DFT results

1. Ge4TeSe3, sheet: DFT-PBE calculated band gap Eg 1.1 eV
2. orthorhombic BaAg2TiSe4 (I222, #23), (001)-oriented surface, 8.4 Å thick film: DFT-PBEsol γ_surf 0.2 J/m^2
3. Ge (germanium): SevenNet-0 (machine-learned potential) cell volume per atom 24 Å^3/atom; vs lab value: volume 22.63 Å³/atom (298 K, diffraction)
4. rhombohedral InSbSeTe2 (R3m, #160), ultrathin sheet, thickness 1 layer: PET-MAD-S 1.6+D3(BJ) (machine-learned potential) enthalpy of formation -0.3 eV per atom
5. PdNiGeSi (Pmn21), (100) surface, 6.9 Å film: DFT-PBE D(E) averaged from about 0.2 eV below to about 0.2 eV above EF 0.417 states/eV per atom
6. trigonal Hf3CN2 (P-3m1, #164), V_Hf^0 defect (next to 6 N), 24-atom host supercell, chemical potentials taken from the elemental phases: PET-OMat-S (machine-learned potential) formation energy E_f 2.7 eV
7. FeSi-type osmium monosilicide, V_Si^0 defect, 32-atom simulation cell: DFT-PBEsol (remark: doubtful) net magnetic moment of the simulation cell (spin only) 0.438 μ_B, highest spin moment of any atom 0.113 μ_B
8. Li4OI2, neutral I vacancy in a sheet, 28-atom cell: DFT-PBEsol (remark: doubtful) net magnetic moment of the simulation cell (spin only) 0.111 μ_B, highest spin moment of any atom 0.001 μ_B